Calculated properties

tetragonal SnNi3 [I4/mmm], (100) surface plane, 5.6 Å thick layer by DFT-HSE06 → computed band gap E_g 0.00 eV; vs measured: bulk SnNi3 (P63/mmc): band gap 0 eV (a metal, no gap)
monoclinic RuLi3O4 [P2/c] by r2SCAN+D3(BJ) → maximum local spin moment 1.627 μB
Nb5Ir4Rh [P4/mmm], Pt substituting for Rh, 1 in 4 by DFT-PBEsol → substitutional energy -0.62 eV
monoclinic Al2Ge2O7 [C2/c] by DFT-PBEsol → harmonic average of the effective mass of holes over crystal directions 4.442 m0